First-principles data

tetragonal Mg$_{2}$BiI (space group P4/mmm, tetragonal) was studied in PET-OMat-S (machine-learned potential), where its cell volume per atom equals 29.5 Å³/atom.
tetragonal Cu$_{3}$Bi (space group I4/mmm, tetragonal) was studied in HSE, where its cell volume per atom equals 16.2 Å³/atom.
InAl7N2P6 (space group Pmm2) (+2.4% uniaxial strain along [010]) was studied in GGA-PBEsol, where its cell volume per atom equals 18.1 Å³/atom.
Within r2SCAN+D3(BJ), tellurantimony (Sb$_{2}$Te$_{3}$) is found to have a cell volume per atom of 32.7 Å³/atom. When Sb2Te3 (R-3m) is measured, the volume is 31.24 Å³/atom (diffraction).
Pt6GeSi2 (space group Fmmm) was studied in PET-OMAD-S (machine-learned potential), where its cell volume per atom equals 15.6 Å³/atom.
Within PBEsol+D3, orthorhombic MgLi$_{2}$SiS$_{4}$ (space group Aem2, orthorhombic) is found to have a cell volume per atom of 19.6 Å³/atom.
orthorhombic MnAu$_{5}$ (space group Cmmm, orthorhombic) was studied in MACE-MPA-0 (machine-learned potential), where its cell volume per atom equals 17.7 Å³/atom.
trigonal Fr$_{2}$TiH$_{6}$ (space group P$\bar{3}$m1, trigonal) was studied in r²SCAN, where its cell volume per atom equals 19.9 Å³/atom.